DFT results

1. InCuO in Cmme, No. 67: PBEsol average volume per atom 17.0 Å³/atom
2. ScGaAl2N4 in P-42m: PBEsol average volume per atom 11.6 Å³/atom
3. ordered NiSi0.75Ge0.25 in Pm, No. 6, -2.25% biaxial strain in the (001) plane: PBE average volume per atom 12.4 Å³/atom
4. ZrCd2 in I4/mmm: PET-OMAD-S (machine-learned potential) average volume per atom 20.3 Å³/atom
5. GaGe2SbTe5 in P3m1, No. 156: LDA average volume per atom 27.0 Å³/atom
6. HfSiO4 in I-4m2, No. 119: LDA average volume per atom 11.0 Å³/atom [experiment: HfSiO4 (I41/amd): volume = 10.73 Å³/atom (diffraction)]
7. InSbSe3 in R3m, No. 160, -1.5% biaxial strain in the (0001) plane: r²SCAN+D3(BJ) average volume per atom 25.8 Å³/atom
8. TiTaAl2 in Cmmm, No. 65: MACE-MPA-0 (machine-learned potential) average volume per atom 16.3 Å³/atom
9. scheelite-type KTcO4 in I4_1/a, No. 88: PBE average volume per atom 18.3 Å³/atom [experiment: volume = 16.99 Å³/atom (diffraction)]
10. ordered Ge0.875Si0.125 in P3m1, No. 156: PBEsol average volume per atom 22.5 Å³/atom
11. AlB3N4 in Imm2, No. 44: PET-OMat-S+D3(BJ) (machine-learned potential) average volume per atom 10.6 Å³/atom
12. MnFe3PdNi3 in P4mm, No. 99, +0.5% uniaxial strain along [110]: PBE average volume per atom 12.2 Å³/atom
13. Fe2Pt3Ni3 in P4mm, No. 99, +1% biaxial strain in the (001) plane: PBEsol average volume per atom 12.7 Å³/atom
14. HfSnSSe3 in P3m1, -1% biaxial strain in the (0001) plane: r²SCAN+D3(BJ) average volume per atom 24.5 Å³/atom
15. Cs2Sn2Br3I3 in Cmmm, -1% uniaxial strain along [100]: r2SCAN average volume per atom 43.6 Å³/atom
16. PtS2 in P-3m1, No. 164: r²SCAN+rVV10 (remark: doubtful: it relaxed to a cell whose proportions differ from the given one's by over 8%) average volume per atom 18.7 Å³/atom [experiment: volume = 18.26 Å³/atom (diffraction)]
17. Cd6SeTe5 in Cm, No. 8: PBEsol average volume per atom 33.2 Å³/atom
18. MgSnGe2N4 in Cm, at 5 GPa: r2SCAN average volume per atom 12.9 Å³/atom
19. Pd, -2% biaxial strain in the (110) plane: GFN1-xTB (tight binding) average volume per atom 15.7 Å³/atom [experiment: unstrained Pd (Fm-3m): volume = 14.71 Å³/atom (diffraction)]
20. TaN in P-62m, No. 189, -3% biaxial strain in the (0001) plane: revTPSS average volume per atom 10.9 Å³/atom [experiment: unstrained TaN (P-62m): volume = 11.34 Å³/atom (diffraction)]
21. BaCaZr2O6 in Cmmm, No. 65: rigid-ion Morse (force field) average volume per atom 14.2 Å³/atom
22. Fe3Ni2 in P4/mmm, No. 123: PET-OMat-S (machine-learned potential) average volume per atom 11.3 Å³/atom
23. BaRbFe4As4 in Cmmm, No. 65, no spin: PBE average volume per atom 20.1 Å³/atom
24. CsAlSe2 in Fd-3m, No. 227: WC average volume per atom 38.3 Å³/atom
25. Pb3Cd3Sb2WO14 in P321: PBE average volume per atom 18.0 Å³/atom
26. Pb3SiGe4 in P3m1, No. 156: MACE-MPA-0 (machine-learned potential) average volume per atom 29.5 Å³/atom
27. ScGa3Al2N6 in Cm, No. 8: PET-OMat-S (machine-learned potential) average volume per atom 11.8 Å³/atom
28. zircon-type LuPO4 in I41/amd, at 5 GPa: PBE+D3 average volume per atom 11.3 Å³/atom [experiment: LuPO4 (I41/amd) at ambient pressure: volume = 11.40 Å³/atom (diffraction)]
29. MoNI in P-6m2, No. 187, at 1.5 GPa: LDA average volume per atom 15.3 Å³/atom
30. tetradymite-type Sb2SeTe2 in R-3m, +0.75% biaxial strain in the (0001) plane: MACE-MPA-0+D3(BJ) (machine-learned potential) average volume per atom 29.9 Å³/atom [experiment: unstrained Sb2SeTe2 (R-3m): volume = 30.32 Å³/atom (302 K, diffraction)]
31. GeSi5C6 in P31m, No. 157: RPBE average volume per atom 11.0 Å³/atom
32. B2PN in P-4m2, No. 115: PBEsol average volume per atom 8.6 Å³/atom